Compound, Space group, System, Theory, Cell volume per atom [Å³/atom], experiment
Sn3GeO8, C2/m, -1.6% uniaxial strain along [010], DFT-PBEsol, 11.4, -
KSn3P3, Pnma, -1.2% uniaxial strain along [010], DFT-PBE, 29.4, -
gamma-silicon nitride, -, -, SevenNet-0+D3(BJ) (machine-learned potential), 8.3, "Si3N4 (P63/m): volume 10.40 Å³/atom (295 K, diffraction)"
LiPdGa2, Fm-3m, +0.8% biaxial strain in the (001) plane, DFT-PBEsol, 14.2, unstrained LiPdGa2 (Fm-3m): volume 13.87 Å³/atom (diffraction)
Na2Li2TeSe3, P3m1, at 0.5 GPa, PBE+D3(BJ), 22.5, -
ordered Sc0.5In0.5N, P4/mmm, -, WC, 12.0, -
Zn3Al2Ge3N8, Pm, -, DFT-PBEsol, 11.5, -
NaMgLaMoO6, F-43m, -, PET-OMat-S+D3(BJ) (machine-learned potential), 11.9, -